Computed values

[HSE] Mg2AlTaN4 (Pmn21), C substituting for N (CN) (site 3 of 3), 1-in-16 replacement: computed maximum gap around the Fermi energy = 2.460 eV, computed HOMO-LUMO gap = 1.581 eV, total magnetization of the cell = 1 μB, largest atomic spin magnetic moment = 0.457 μB
[optB88-vdW] In2AlAs3 (Cmc21), (110) facet, film thickness 8.2 Å: computed band gap = 1.34 eV
[MS-B86bl] HMnOCl (Cmc21): largest atomic spin magnetic moment = 4.549 μB
[r²SCAN] Y3Rh3In2 (P63/mcm), neutral Y-site vacancy (VY), 32-atom host supercell: mean outward displacement of first-shell atoms from the defect site = -0.027 angstrom, greatest distance moved by any host atom = 0.131 angstrom
[r²SCAN] ZrTi3Nb2Sb2 (I4mm): enthalpy of formation = -0.39 eV per atom
[BLYP] Ti2NbCN2 (I4mm): electronic density of states near the Fermi level (within about 0.2 eV) = 0.331 states/eV per atom
[r2SCAN+D3(BJ)-ATM] Zr2Se (P63/mmc), S substituting for Se (SSe), 1-in-8 replacement: electronic density of states near the Fermi level (within about 0.4 eV) = 0.554 states/eV per atom
[LDA] MgAg2TiSe4 (I-4), neutral Ti antisite on the Mg site (TiMg), supercell size: 32 atoms, reference: pure elements (remark: doubtful: it includes the strain energy of another functional's geometry): E_f = 1.52 eV
[HISS] Cu2SiS3 (Imm2): computed smallest direct gap = 1.683 eV [lab value: Cu2SiS3 (Cc): band gap = 2.56 eV (powder)]
[GGA-PBEsol] TiFeIrGa (F-43m), Pt substituting for Ir, 1 in 8 (remark: doubtful: the moment doesn't fit the electron count, so bands are partly filled on this k-mesh): electronic density of states near the Fermi level (within about 0.4 eV) = 0.482 states/eV per atom, spin polarization ratio near the Fermi energy = 9.12 %, total magnetization of the cell = 0.557 μB, largest atomic spin magnetic moment = 0.160 μB
[LDA] Mg2NiAg (Fm-3m), (110) facet, film thickness 6.7 Å: work function Φ = 4.23 eV
[GGA-PBEsol] BaMg3 (Fm-3m), (110) surface, 5.5 Å film (remark: doubtful): electronic density of states near the Fermi level (within about 0.2 eV) = 0.938 states/eV per atom
[LDA] Ta5NbW6 (Immm), (001) facet, film thickness 6.8 Å: electronic density of states near the Fermi level (within about 0.2 eV) = 0.918 states/eV per atom
[r²SCAN] ZrGa2Al3 (C2/c), (001) facet, film thickness 7.8 Å: mean nearest-neighbour (NN) spacing = 2.652 angstrom, film thickness measured between the outermost atomic centers = 6.446 angstrom, min. internuclear distance = 2.516 angstrom
[HSE] MgWPt2 (P4/mmm), Ag substituting for Mg, 1 in 8: electronic density of states near the Fermi level (within about 0.4 eV) = 0.380 states/eV per atom
[HSE] HfCo6Zn5 (Cmmm), (010) facet, film thickness 6.1 Å: magnetization M = 0.79 μB/atom
[GGA-PBEsol] NaCuC2 (P4/mmm), (110) surface, 13.1 Å film: VBM depth below vacuum = 5.17 eV
[GGA-PBEsol] Ta3W2C5 (Immm): average volume per atom = 10.6 Å³ per atom
[GGA-PBEsol] PdBiSe (P3m1): electronic density of states near the Fermi level (within about 0.4 eV) = 0.442 states/eV per atom
[PBEsol+DMFT] MoSi3C4 (Pmm2): max. long-lived d moment (PM state) = 0.371 μB, instantaneous d-shell moment (maximum over sites) = 1.798 μB
[HSEsol] Cs2Se, (010) film, about 10 Å thick: computed smallest direct gap = 2.551 eV
[r²SCAN] Cu9ZnGa2 (P4/mmm), neutral Cu-site vacancy (VCu) (site 2 of 4), 48-atom host supercell: electronic density of states near the Fermi level (within about 0.4 eV) = 0.284 states/eV per atom
[HSE12] CaPdBi, (100)-cut slab, film thickness ~11 Å, plane indexed on the ordered lattice, Sb replacing the outermost Bi atoms: work function Φ = 4.01 eV
[HSE] Y2TeSe (P4mm), (110) facet, film thickness 14.5 Å: work function Φ = 2.79 eV
[GGA-PBEsol] Mn2Co3CuNi2 (Fmmm): electronic density of states near the Fermi level (within about 0.4 eV) = 1.405 states/eV per atom, spin polarization ratio near the Fermi energy = 16.18 %, largest atomic spin magnetic moment = 2.589 μB, enthalpy of mixing ΔH_mix from the P4/mmm end members MnCo2Ni and MnCu2Ni = 30.34 meV per atom
[GGA-PBEsol] Mn2Co4Ga2C, (101)-cut slab, film thickness ~8 Å, plane indexed on the ordered lattice, Fe replacing the outermost Co atoms: electronic density of states near the Fermi level (within about 0.2 eV) = 0.953 states/eV per atom, spin polarization ratio near the Fermi energy = -29.61 %, largest atomic spin magnetic moment = 2.522 μB
[PET-MAD-S 1.6 (machine-learned potential)] Ti6ZnTe2 (P-62m): elastic constant C44 = 56.32 GPa, polycrystalline Poisson's ratio ν (Hill average) = 0.307, polycrystalline longitudinal sound velocity = 5.479 km s⁻¹, polycrystalline transverse sound velocity = 2.888 km s⁻¹, Debye temperature from elastic constants = 367.4 K
[r²SCAN] strontium stannate (R-3c), Ag substituting for Sr (AgSr), 12.5% Ag-doped: total magnetization of the cell = 1 μB, largest atomic spin magnetic moment = 0.212 μB
[PET-MAD-S 1.6+D3(BJ) (machine-learned potential)] Hf3TiS3Se5 (Pm), freestanding sheet, 1-layer-thick film: cleavage energy Ecl = 0.37 J m⁻²
[MACE-MPA-0 (machine-learned potential)] BaCa3Zn2N2Sb2 (Pm): arithmetic mean of the Voigt and Reuss shear moduli = 20.76 GPa, Young's modulus E in the Hill approximation = 53.69 GPa, max. Γ phonon freq. (computed cell) = 555.0 cm⁻¹, enthalpy of mixing ΔH_mix from the P21/m end members Ca2ZnNSb and Ba2ZnNSb = 17.43 meV per atom, polycrystalline Poisson's ratio ν (Hill average) = 0.293, polycrystalline longitudinal sound velocity = 3.921 km s⁻¹
[GGA-PBEsol] AgHgSI (Pmma) (remark: doubtful: it relaxed to a cell whose proportions differ from the given one's by over 8%): enthalpy of formation = -0.29 eV per atom
[GGA-PBEsol] YbMgGe (Pnma), neutral Mg antisite on the Ge site (MgGe), supercell size: 24 atoms, reference: pure elements: E_f = 2.57 eV